Computed values

Formula, Space group, Functional, Volume per atom [Å³ per atom], expt.
GeSb2Se4, R3m, DFT-LDA, 24, -
Na6CdCl8, Fm-3m, SevenNet-0+D3(BJ) (machine-learned potential), 23, -
LaB6, Pm-3m, DFT (PBEsol), 10, volume 10.26 Å³/atom (diffraction)
ordered Hf0.5Zr0.5, "R-3m, #166", PET-MAD-S 1.6 (machine-learned potential), 23, -
Pb4TeS3, Pm-3m, DFT (PBE), 30, -
ordered SrZr0.5Ti0.5O3, "I4/m, #87", rigid-ion Morse (force field), 13, -
Au5Ag, "C2/m, #12", EAM (force field), 17, -
HfSnGeSiO8, "C2, #5", MACE-MPA-0 (machine-learned potential), 19, -